Calculated properties

ordered PbS0.8Te0.2 (001) surface [Immm], slab thickness = 10.6 Å; PET-OMAD-S (machine-learned potential); E_surf 0.51 J/m^2
Ba4As2ClI [P2/m], Br atom occupying a Cl lattice site, 1 out of 4; HSE06; calculated widest gap in the density of states around E_F 1.803 eV; calculated HOMO-LUMO energy gap ΔE_HL 1.803 eV
strontium zinc phosphide (SrZn2P2) [I4/mmm], (100) slab, slab thickness = 11.7 Å; HISS; calculated energy band gap 0.80 eV [lab value: bulk SrZn2P2 (P-3m1): band gap 1.7 eV (powder, diffuse reflectance)]
intermetallic Cu11Al (10-10) surface [P-62m], slab thickness = 7.6 Å; HSEsol (remark: doubtful); density of states within about 0.2 eV of the Fermi energy 0.271 states/eV per atom
intermetallic TiRu6Al5 [Cmmm]; HISS; calculated energy band gap 0.00 eV
magnesium rhodium phosphide (Mg5Rh6P) [C2/m], Fe atom occupying a Rh lattice site (13-fold site), 1 out of 12; PET-OMat-S (machine-learned potential); substitution energy E_sub 1.25 eV
intermetallic YScSn [P4/nmm], neutral Sn-on-Sc antisite, 24 atoms/cell; BLYP; density of states within about 0.4 eV of the Fermi energy 1.064 states/eV per atom
GeSiC [Cm], neutral C vacancy (site 1 of 2), 36-atom cell, from the pure elements; PBEsol; formation energy -0.48 eV